Computed values

We ran r2SCAN+rVV10 on CuMnP [No. 62] and found that its volume is 13.3 Å³/atom.
When K2UTcO6 [Fm-3m] is calculated with hybrid DFT (HSE06), the volume is 13.5 Å³/atom.
We ran r2SCAN+D4 on RhTeI [No. 156] and found that its volume is 28.0 Å³/atom.
In experiments on MoK2Cl6 (Fm-3m), the volume is 26.55 Å³/atom (diffraction). We ran DFT (PBE) on MoK2Cl6 [No. 225] and found that its volume is 28.2 Å³/atom.
When Cu2NaS2 [No. 139] is calculated with DFT (r2SCAN), the volume is 17.4 Å³/atom.
We ran DFT (PBEsol) on PbBiTh4N4 [P4/mmm] and found that its volume is 22.8 Å³/atom.
We ran r2SCAN+rVV10 on MnBePN3 [No. 9] and found that its volume is 9.2 Å³/atom.
When ScPbCsO4 [No. 11] is calculated with r2SCAN+rVV10, the volume is 18.5 Å³/atom.
We ran DFT (PBE) on Ca3Li3SbP2 [No. 189] and found that its volume is 21.0 Å³/atom.
We ran PBE0 on BiPbCsF6 [No. 156] and found that its volume is 19.5 Å³/atom.
When SrBeCm2O5 [No. 140] is calculated with DFT (r2SCAN), the volume is 12.6 Å³/atom.
When TcKO2F [No. 141] is calculated with r2SCAN+rVV10, the volume is 14.5 Å³/atom.
We ran DFT (r2SCAN) on ScCaRbF6 [No. 46] and found that its volume is 19.6 Å³/atom.
As measured, SnAg2BaSe4 (I222) has a volume of 27.81 Å³/atom (298 K, diffraction). When SnAg2BaSe4 [No. 23] is calculated with DFT (r2SCAN), the volume is 28.6 Å³/atom.
We ran DFT (r2SCAN) on Bi2PdK2 [No. 65] and found that its volume is 33.5 Å³/atom.
When YLaGe3 [No. 20] is calculated with DFT (r2SCAN), the volume is 24.4 Å³/atom.
We ran DFT (r2SCAN) on RuAlO4 [No. 30] and found that its volume is 9.6 Å³/atom.
We ran DFT (r2SCAN) on GaNi2Lu6 [No. 71] and found that its volume is 22.4 Å³/atom.
We ran DFT (PBE) on MoWKO6 [No. 216] and found that its volume is 13.0 Å³/atom.
When K2CsP [No. 216] is calculated with r2SCAN+rVV10, the volume is 34.1 Å³/atom.
In experiments on Pt8Ti (I4/mmm), the volume is 14.96 Å³/atom (diffraction). We ran DFT (PBE) on Pt8Ti [No. 139] and found that its volume is 15.5 Å³/atom.
We ran DFT (r2SCAN) on Li2TlBi [Fm-3m] and found that its volume is 22.9 Å³/atom.
When Ba3MnFe2O9 [P63mc] is calculated with hybrid DFT (HSE06), the volume is 12.7 Å³/atom.
When V4NaO5 [No. 8] is calculated with r2SCAN+U, the volume is 10.3 Å³/atom.